GFN1-xTB (tight binding) gives AlB4N3P2 (Cm) a lowest optical-branch frequency at the BZ center (negative for an imaginary mode) of -219.7 cm-1.
DFT-PBE gives ScInGe (No. 216) a lowest optical-branch frequency at the BZ center (negative for an imaginary mode) of 95.87 cm-1.
DFT-PBEsol gives Al<sub>3</sub>PAs<sub>2</sub> (No. 156) (+2.4% equibiaxial strain in (0001)) a lowest optical-branch frequency at the BZ center (negative for an imaginary mode) of 67.04 cm-1 and an ε<sub>∞</sub> (isotropic average) of 9.327.
MACE-MPA-0 (machine-learned potential) gives Sn2ZnO3 (Immm) a lowest optical-branch frequency at the BZ center (negative for an imaginary mode) of -97.23 cm-1.
Experimentally, Pb0.5Sr0.5TiO3 (alloy) has a refractive index of 2.27 (film, at 532 nm). DFT-PBE gives PbSrTi<sub>2</sub>O<sub>6</sub> (No. 123) (at the lattice parameters of BaSrTi<sub>2</sub>O<sub>6</sub>) a lowest optical-branch frequency at the BZ center (negative for an imaginary mode) of -201.3 cm-1, an ε<sub>∞</sub> (isotropic average) of 7.390 and a long-wavelength refractive index n<sub>∞</sub> averaged over polarisation directions of 2.719.
DFT-PBEsol predicts that InAl<sub>2</sub>N<sub>3</sub> (No. 156) (-1.5% equibiaxial strain in (0001)) has a lowest optical-branch frequency at the BZ center (negative for an imaginary mode) of 103.5 cm-1.
Measurements on unstrained AlP (F-43m) find an electronic permittivity of 7.54. Measurements on unstrained AlP (zincblende, F-43m) find a refractive index of 3 (at 500 nm). DFT-PBEsol predicts that zinc-blende AlP (+2% equibiaxial strain in (111)) has a lowest optical-branch frequency at the BZ center (negative for an imaginary mode) of 415.4 cm-1, an ε<sub>∞</sub> (isotropic average) of 8.403, a long-wavelength refractive index n<sub>∞</sub> averaged over polarisation directions of 2.899 and a birefringence (n<sub>e</sub> − n<sub>o</sub>) of -0.035.
SevenNet-l3i5 (machine-learned potential) gives Co<sub>3</sub>NiTi<sub>2</sub> (No. 38) (remark: doubtful: it relaxed to a cell whose proportions differ from the given one's by over 8%) a lowest optical-branch frequency at the BZ center (negative for an imaginary mode) of 93.50 cm-1.
SevenNet-l3i5 (machine-learned potential) gives RhCoIr<sub>2</sub> (No. 12) (remark: not the ground state) a lowest optical-branch frequency at the BZ center (negative for an imaginary mode) of 82.04 cm-1.
DFT-r2SCAN gives HfSi (No. 65) a lowest optical-branch frequency at the BZ center (negative for an imaginary mode) of 93.89 cm-1.
Experiment gives unstrained ZnS (cubic, F-43m) an electronic permittivity of 5.13. DFT-PBEsol predicts that wurtzite ZnS (P63mc) (-2% uniaxial strain along [11-20]) has a lowest optical-branch frequency at the BZ center (negative for an imaginary mode) of 69.86 cm-1 and an ε<sub>∞</sub> (isotropic average) of 6.002.
DFT-PBE predicts that wurtzite CdTe (+3% equibiaxial strain in (0001)) has a lowest optical-branch frequency at the BZ center (negative for an imaginary mode) of 28.15 cm-1.
PET-MAD-S 1.6 (machine-learned potential) predicts that ordered LiIn<sub>0.5</sub>Al<sub>0.5</sub> (No. 225) (at the lattice parameters of Li<sub>2</sub>AgAl) has a lowest optical-branch frequency at the BZ center (negative for an imaginary mode) of 171.2 cm-1.
PET-OMAD-S (machine-learned potential) predicts that ordered Mg<sub>0.5</sub>Zn<sub>0.5</sub>O (No. 160) (-1.5% equibiaxial strain in (10-10)) has a lowest optical-branch frequency at the BZ center (negative for an imaginary mode) of 110.1 cm-1.
DFT-PBEsol predicts that In2Al2P3Bi (Pm) has a lowest optical-branch frequency at the BZ center (negative for an imaginary mode) of -29.13 cm-1.
DFT-PBEsol gives ScNbSi<sub>2</sub> (No. 31) (+2.4% (010) biaxial strain, out-of-plane dimension fixed) a lowest optical-branch frequency at the BZ center (negative for an imaginary mode) of 144.2 cm-1.
PBEsol+D3(BJ) predicts that 4H-SiC has a lowest optical-branch frequency at the BZ center (negative for an imaginary mode) of 188.0 cm-1.
DFT-PBE gives tetragonal YOCl (No. 129) a lowest optical-branch frequency at the BZ center (negative for an imaginary mode) of 83.36 cm-1.
DFT-PBE predicts that ordered GaSb<sub>0.25</sub>As<sub>0.75</sub> (No. 215) (remark: doubtful) has a lowest optical-branch frequency at the BZ center (negative for an imaginary mode) of 65.63 cm-1.
DFT-PBEsol gives wurtzite GaSb (-1% uniaxial strain parallel to [11-20]) a lowest optical-branch frequency at the BZ center (negative for an imaginary mode) of 36.74 cm-1.
DFT-r2SCAN predicts that Al2LuO6Y (#121) (20 GPa) has a lowest optical-branch frequency at the BZ center (negative for an imaginary mode) of -173.9 cm-1.
PET-MAD-S 1.6 (machine-learned potential) predicts that a 2D slab of InTe (at the lattice parameters of InSe) has a lowest optical-branch frequency at the BZ center (negative for an imaginary mode) of 31.15 cm-1.
PET-OMat-S (machine-learned potential) gives Cd<sub>5</sub>HgSTe<sub>5</sub> (No. 8) a lowest optical-branch frequency at the BZ center (negative for an imaginary mode) of 21.85 cm-1.
DFT-PBE predicts that ScGaO3 (Cm) (on the lattice of InGaO3) has a lowest optical-branch frequency at the BZ center (negative for an imaginary mode) of 86.57 cm-1.